DFT results

DFT (PBEsol) predicts that tetragonal SrSiN2 (I-42d) has a calculated band gap of 3.33 eV. In the lab, SrSiN2 (P21/c) shows a band gap of 4.2 eV (powder, diffuse reflectance).
r2SCAN+D3(BJ)-ATM predicts that Cs2ScLuS4 (P-3m1) has a calculated band gap of 2.15 eV.